BeSiO3 [Pbcm] was studied in r2SCAN, where its ε∞ (r2SCAN) equals 2.54.
Within r2SCAN, BPO4 [P-43n] is found to have an ε∞ (r2SCAN) of 2.19. Experiment gives BPO4 (tetragonal I-4) an electronic permittivity of 2.7 (single crystal, in the basal plane, 300 K, FTIR reflectivity).
AgF3 [P6122, no. 178] was studied in r2SCAN, where its ε∞ (r2SCAN) equals 6.37.
Sr(ClO3)2 [Fdd2, no. 43] was studied in r2SCAN, where its ε∞ (r2SCAN) equals 2.56.
BaAu2SnSe4 [I222, no. 23] was studied in r2SCAN, where its ε∞ (r2SCAN) equals 7.45.
cubic double perovskite Pb2CdWO6 was studied in r2SCAN, where its ε∞ (r2SCAN) equals 6.19.
IrSCl3 [C2, no. 5] was studied in r2SCAN, where its ε∞ (r2SCAN) equals 4.47.
ordered K1.5Li0.5BeF4 [P-3m1, no. 164] was studied in r2SCAN, where its ε∞ (r2SCAN) equals 1.94.
Within r2SCAN, BaSiF6 [R-3, no. 148] is found to have an ε∞ (r2SCAN) of 2.20.
SrPbBr4 [P-1, no. 2] was studied in r2SCAN, where its ε∞ (r2SCAN) equals 4.01.
Within r2SCAN, HeCs2SiF6 [Fm-3m] is found to have an ε∞ (r2SCAN) of 1.98.
Na2CdO2 [Iba2, no. 45] was studied in r2SCAN, where its ε∞ (r2SCAN) equals 3.71.